First-principles data

DFT-r2SCAN predicts that LuLaRu6Si4 (space group P6/mmm) has an E_form of -0.66 eV atom⁻¹.
DFT-PBE predicts that EuCd2Sb2 (space group P-3m1) (at 6 GPa) has a unit-cell edge length a of 4.630 Å, a c lattice constant of 7.252 Å, a ρ_calc of 7.650 g/cm^3 and a mean distance to the closest neighbouring atom of 2.899 Å. In the lab, EuCd2Sb2 (trigonal layered, CaAl2Si2 type, P-3m1) at ambient pressure shows a = 4.703, c = 7.727 Å (single crystal, 300 K, single-crystal X-ray diffraction).
DFT-PBE predicts that MoGeC2 (space group P63mc) (at 6 GPa) has a unit-cell edge length a of 3.171 Å, a c lattice constant of 11.31 Å, a ρ_calc of 6.494 g/cm^3, a mean distance to the closest neighbouring atom of 1.989 Å and a mean Ge-site bond distance (CN = 4) of 1.973 Å.
DFT-PBE predicts that Sc2Fe21B6 (space group Fm-3m) has an E_form of -0.24 eV atom⁻¹.
HSE06@PBE gives HfCl4 (space group P2/c) (+1% uniaxial strain along [100]) a theoretical minimum direct energy gap of 5.478 eV.
DFT-PBE predicts that CoCu3 (space group Fm-3m) has a lowest ω_opt(Γ) (< 0 if imaginary) of 194.0 cm⁻¹.
PET-OMAD-S (machine-learned potential) predicts that GeO2 (space group Cc) (+0.75% biaxial strain in the (001) plane) has a V/N of 16.5 Å³/atom. In the lab, unstrained GeO2 (P42/mnm) shows a volume of 9.22 Å³/atom (diffraction).
DFT-PBEsol predicts that Si2GeSn (space group P3m1) (-2.25% uniaxial strain along [1-100]) has an average lateral strain of 0.621 %.
PET-OMAD-S (machine-learned potential) predicts that NiAs2 (space group C2/c) (+3% uniaxial strain along [001]) (remark: without LO-TO splitting) has a highest Γ-point phonon frequency of 297 cm⁻¹.
MACE-MPA-0 (machine-learned potential) predicts that Al4PN3 (space group Cm) has an E_form of -1.03 eV atom⁻¹.
DFT-PBE predicts that In6AlP7 (space group R3m) has a ρ_calc of 4.324 g/cm^3, a mean distance to the closest neighbouring atom of 2.532 Å, a unit-cell edge length a of 4.167 Å, a c lattice constant of 71.48 Å and a mean In-site bond distance (CN = 4) of 2.567 Å.
vdW-DF-cx predicts that K2ClBr (space group R-3m) (-1.5% uniaxial strain along [11-20]) has a total energy per atom referenced to zero strain of 0.379 meV/atom and a uniaxial stress σ (positive in tension) of -0.242 GPa.
MS2 gives cassiterite (SnO2) a theoretical minimum direct energy gap of 1.300 eV. Experiment gives it a band gap of 3.6 eV (bulk).
DFT-r2SCAN predicts that MgCd2ZnO4 (space group R3m) has a V/N of 14.0 Å³/atom.
PBE+U predicts that NaSnNiF6 (space group P321) has a maximum site-projected spin moment of 1.820 μ_B.
GFN1-xTB (tight binding) predicts that Pb3ZnSe4 (space group R-3m) has a VRH shear modulus G of 18.11 GPa, an E_VRH of 50.33 GPa, a C11 of 95.99 GPa, a C12 of 64.48 GPa, a C13 of 64.10 GPa and a C33 of 107.2 GPa.